Calculated properties

According to GLLB-SC, RbCuZrSe3 in Cmcm, No. 63 (structure relaxed with r2SCAN+rVV10) has a calculated VBM–CBM gap of 1.11 eV. Experimentally, it has a band gap of 0.95 eV (diffuse reflectance).
At the mTASK level, CsErZnSe3 in Cmcm, No. 63 (structure relaxed with r2SCAN+rVV10) (remark: 4f levels left out) shows a calculated VBM–CBM gap of 3.77 eV. As measured, it has an optical gap of 2.56 eV (for the face normal to the 10.9 Å axis, at an unstated temperature, by optical absorption, on a single crystal).
At the r²SCANh level, KCu3S2 in C2/m, No. 12 (using the r²SCAN-relaxed structure) shows a calculated VBM–CBM gap of 1.43 eV. Experiment gives it a band gap of 1.46 eV (powder, UV-vis absorption).
According to HSE06+D3, Tl2Hg3S4 in C2/c, No. 15 has a calculated VBM–CBM gap of 2.19 eV. Experimentally, it has an optical gap of 2.05 eV (at an unstated temperature).
At the PBE0 level, Na2ZnGe2S6 in Cc, No. 9 shows a calculated VBM–CBM gap of 4.21 eV. As measured, it has a band gap of 3.25 eV.
At the PBE0 level, Ag2GeS3 in Cmc21 (on the r2SCAN structure) shows a calculated VBM–CBM gap of 2.30 eV. Experiment gives Ag2GeS3 (Cmc21) a band gap of 1.98 eV (optical absorption edge).
At the r²SCAN0 level, ZrI3 in Pmmn, No. 59 shows a calculated VBM–CBM gap of 2.03 eV.
According to optB86b-vdW, rock-salt EuTe in Fm-3m, No. 225 has a calculated VBM–CBM gap of 0.00 eV. In experiments on it, the band gap is 2.0 eV.
At the DD-r²SCANH with spin-orbit coupling level, RbPb2Br5 in I4/mcm, No. 140 (structure relaxed with r2SCAN+rVV10) shows a calculated VBM–CBM gap of 3.97 eV. As measured, RbPb2Br5 (I4/mcm) has an optical gap of 3.47 eV (polarized optical absorption edge).
According to HSE06, Tl2CeP2S7 in P21/c (on the r2SCAN+rVV10 structure) has a calculated VBM–CBM gap of 3.13 eV.
At the G0W0@HSE06 with spin-orbit coupling level, chalcopyrite MnGeP2 (using the r²SCAN-relaxed structure) shows a calculated VBM–CBM gap of 2.00 eV.
At the r²SCAN with spin-orbit coupling level, Sr2Si5N8 in Pmn2_1, No. 31 (using the r²SCAN-relaxed structure) shows a calculated VBM–CBM gap of 3.73 eV. Experimentally, it has an optical gap of 4.4 eV (approximate, reflection spectrum).
According to DD-r²SCANH with spin-orbit coupling, SrAl2O4 in P2_1, No. 4 (using the r²SCAN-relaxed structure) has a calculated VBM–CBM gap of 8.01 eV. In the lab, it shows a band gap of 6.5 eV.
According to HSE06 with spin-orbit coupling, PbVO2(SeO3)F in Pbca (on the r2SCAN structure) has a calculated VBM–CBM gap of 4.00 eV. Measurements on PbVO2(SeO3)F (orthorhombic) find a band gap of 2.69 eV.
According to DD-RSH-CAM with spin-orbit coupling, RbBa2P5O15 in Pc, No. 7 (using the r²SCAN-relaxed structure) has a calculated VBM–CBM gap of 9.97 eV.
At the HSE06, corrected for spin-orbit coupling level, HgCr2S4 in Fd-3m, No. 227 shows a calculated VBM–CBM gap of 0.98 eV. Measurements on it find an optical gap of 1.4 eV (spinel, 298 K).
According to DD-RSH-CAM with spin-orbit coupling, CdTe (structure relaxed with r2SCAN+rVV10) has a calculated VBM–CBM gap of 1.67 eV. In experiments on it, the band gap is 1.45 eV (bulk).
At the B3LYP level, Zn2SiO4 in R-3, No. 148 shows a calculated VBM–CBM gap of 4.97 eV. When it is measured, the band gap is 5.4 eV (willemite).
According to r²SCANh, YCd4O(BO3)3 in Cm has a calculated VBM–CBM gap of 3.55 eV.
At the revPBE+D3 level, NbBr5 in P-1 shows a calculated VBM–CBM gap of 1.51 eV. Measurements on NbBr5 (phase not stated) find a band gap of 2.0 eV.
According to HISS, ZnAs2 in P21/c (on the r2SCAN structure) has a calculated VBM–CBM gap of 1.17 eV. Measurements on it find a band gap of 0.92 eV.
At the HISS level, Rb3Ta2AsS11 in Cc, No. 9 (structure relaxed with r2SCAN+rVV10) shows a calculated VBM–CBM gap of 3.19 eV. Measurements on Rb3Ta2AsS11 (Cc) find an optical gap of 2.21 eV (powder, electronic absorption spectroscopy).
At the HSE06+D3 level, TlAsSe2 in P2_1/c, No. 14 shows a calculated VBM–CBM gap of 1.30 eV.
According to HSE06+D3, pyrite-type RuSe2 has a calculated VBM–CBM gap of 1.38 eV. In the lab, RuSe2 (Pa-3) shows an optical gap of 1.0 eV (298 K).